1. ordered ZnSn0.5Ge0.5O3 in R3, +1% biaxial strain in the (0001) plane: DFT-PBE mean atomic volume 10.9 Å^3/atom
2. La2YAlO6 in P3m1: SevenNet-l3i5 (machine-learned potential) (remark: without LO-TO splitting) highest phonon wavenumber at q = 0 (without LO–TO splitting) 748 1/cm
3. ordered SrZr0.5Hf0.5O3 in Pmm2: DFT-PBEsol electron effective mass m* 0.57 m_e
4. BaCd2CSe in P3m1, +1% biaxial strain in the (0001) plane: DFT (LDA) strain energy Es 1.583 meV per atom, mean biaxial stress (tension positive) 1.103 GPa
5. 3R-CuAlO2, +1.6% biaxial strain in the (0001) plane: DFT-r2SCAN (remark: doubtful) hole eff. mass (directional harmonic avg.) 3.066 m_e [experiment: unstrained CuAlO2 (delafossite 3R, R-3m): hole mass = 0.9 m_e (single crystal, in the basal plane, 300 K, ARPES)]
6. ordered CsPbCl1.5Br1.5 in Pmmm: DFT-PBEsol crystal density 4.490 g cm⁻³, avg. NN distance rNN 3.087 Å, a-axis lattice constant 5.600 Å, lattice constant b 5.880 Å, length of lattice vector c 11.53 Å
7. CdNiCl4 in I-4, on the lattice of CdZnCl4: PBE+U maximum local spin moment 1.553 μB
8. Na3CuO3 in P4_2/mnm: DFT-PBEsol a-axis lattice constant 9.164 Å, length of lattice vector c 4.436 Å, crystal density 3.219 g cm⁻³, avg. NN distance rNN 2.013 Å, shortest Cu nearest-neighbour distance 1.823 Å, longest Cu–neighbour distance in the first coordination sphere 1.874 Å